Ca3InO (space group Pm-3m), at 4 GPa | GGA-PBEsol | atomic volume 21.0 Å^3/atom
SnVS4 (tin vanadium sulfide) (space group P2/m, no. 10) | vdW-DF-C09 | atomic volume 19.7 Å^3/atom
Hg2Zn4S3Se3 (space group P3m1), -1% uniaxial strain along [0001] | GGA-PBEsol | atomic volume 22.6 Å^3/atom
cubic gallium monoarsenide | LDA | atomic volume 22.5 Å^3/atom; vs measured: volume = 22.59 Å³/atom (diffraction)
V2Pd8NiRu (space group C2/m), +0.8% uniaxial strain along [010] | GGA-PBEsol | atomic volume 13.8 Å^3/atom
Mg-Sc-Ag compound Mg3ScAg4 (space group P4/mmm, no. 123) | GGA-PBEsol | atomic volume 18.2 Å^3/atom
Sc2TiInN (space group P4/mmm) | PET-OMat-S (machine-learned potential) | atomic volume 16.9 Å^3/atom
CaYAgSSe2 (space group Cmcm, no. 63) | GGA-PBEsol | atomic volume 22.4 Å^3/atom